Calculated properties

scandium orthoaluminate (R-3c)
functional: GGA-PBEsol
calculated energy gap: 3.96 eV

KBBF (KBe2BO3F2) (R32), under biaxial strain of -1.5% in the (0001) plane
functional: GGA-PBE
calculated energy gap: 5.98 eV
measured: unstrained KBe2BO3F2 (R32): optical gap 8.43 eV (UV absorption edge)